[PBEsol+SOC] inverse Heusler Mn₂CoAl (remark: doubtful): net magnetic moment μ = 0.50 Bohr magnetons per atom; vs observed: saturation moment per atom = 0.5 μB (inverse Heusler)
[r²SCAN] Hf3Ni3Ge2Si in P-62m, +2.4% biaxial strain in the (10-10) plane: average DOS within approximately ±0.2 eV of the Fermi level = 0.456 states/eV per atom, average in-plane stress (tensile positive) = 5.961 GPa
[Stillinger-Weber (force field)] silicon in C2/m, (010) biaxial strain, ε = +3.6%: V/N = 22.1 Å³ per atom; vs observed: unstrained Si (Fd-3m): volume = 20.02 Å³/atom (diffraction)
[mBEEF] MgZn₃Se₄ in P4̄3m: effective mass of electrons = 0.16 m_0
[r²SCAN] Sb₂GaP₂As in Imm2: calculated density = 4.734 g/cm³, average nearest-neighbour interatomic distance = 2.548 Å, lattice parameter a = 3.883 Å, b = 3.923 Å, lattice parameter c = 20.73 Å, average distance from the Sb site to its 4 nearest neighbors = 2.717 Å
[PBEsol] BaVMnP₂ in I4̄m2, (001) biaxial strain, ε = -1.5% (remark: doubtful): lattice parameter a = 3.719 Å, lattice parameter c = 13.25 Å, calculated density = 5.530 g/cm³, average nearest-neighbour interatomic distance = 2.514 Å, smallest first-neighbour distance of barium = 3.250 Å, distance from barium to the furthest atom in its first coordination sphere = 3.250 Å
[LDA] diiron silicide in P3̄m1, +1.6% [0001] uniaxial strain: V/N = 10.2 Å³ per atom
[r²SCAN] La4As2SbBi in P2/m, +2.4% uniaxial strain along [100], other dimensions held: average nearest-neighbour interatomic distance = 3.177 Å, smallest first-neighbour distance of arsenic = 3.132 Å, distance from arsenic to the furthest atom in its first coordination sphere = 3.198 Å
[MACE-MPA-0 (machine-learned potential)] W₄Ir₃RhCo₂ in C2 (remark: without LO-TO splitting): top zone-centre optical mode = 216 1/cm
[PBEsol] Ta₃Ni₄Cu in Pmmm: computed energy gap = 0.00 eV
[r²SCAN] stannite copper cadmium germanium selenide, (001) biaxial strain, ε = -2%: lattice parameter a = 5.661 Å, lattice parameter c = 11.38 Å, calculated density = 5.719 g/cm³, average nearest-neighbour interatomic distance = 2.430 Å, smallest first-neighbour distance of germanium = 2.401 Å, distance from germanium to the furthest atom in its first coordination sphere = 2.401 Å; vs observed: unstrained Cu2CdGeSe4 (tetragonal stannite, I-42m): a = 5.748, c = 11.053 Å (diffraction); unstrained Cu2CdGeSe4 (α, stannite type, I-42m): density = 5.45 g/cm³
[r2SCAN+D3(BJ)] HfSeTe in C2: E_form = -1.07 eV per atom